Computed values

Within r2SCAN, Ca2Au2Pb (P4/mbm) (+2% uniaxial strain along [110]) is found to have a unit cell dimension a of 8.079 Å, a c-axis length of 3.864 Å, a calculated density of 8.973 g/cm³, an average distance from each atom to its closest neighbor of 2.968 Å, a shortest Au–neighbor distance in the first coordination shell of 2.786 Å and a distance from Au to its farthest first-shell neighbor of 3.225 Å. Experimentally, unstrained Ca2Au2Pb (P4/mbm) has a = 8.038, c = 3.825 Å (293 K, diffraction).

barium lanthanum niobium oxide (Ba2LaNbO6) (#12) (+3% uniaxial strain parallel to [001]) was studied in PBE, where its volume per atom equals 17 Å3/atom. Measurements on unstrained Ba2LaNbO6 (C2/m) find a volume of 16.10 Å³/atom (diffraction).

Within LDA, ordered AlSe0.625S0.375 (#156) is found to have an effective mass of electrons of 0.66 m_0.

CsPbCl2Br perovskite (#123) was studied in PET-OMAD-S+D3(BJ) (machine-learned potential) (remark: without LO-TO splitting), where its maximum zone-center phonon frequency (no LO-TO splitting) equals 157 1/cm.